Computed values

Crystal	Space group	System	lab value	Theory	V/N [Å^3/atom]
palladium(II) selenide	P4₂/mmc, No. 131	at 6 GPa	PdSe (P42/mbc) at ambient pressure: volume = 19.50 Å³/atom (153 K, diffraction)	vdW-DF3-opt1	20.2
beta-tellurium trioxide	-	-	volume = 11.35 Å³/atom (diffraction)	r²SCAN	11.5
YScIn₂N₄	R3̄m, No. 166	-0.8% uniaxial strain along [0001]	-	PBEsol	12.5
RbTlPdF₃Br	Pm, No. 6	-	-	vdW-DF	24.8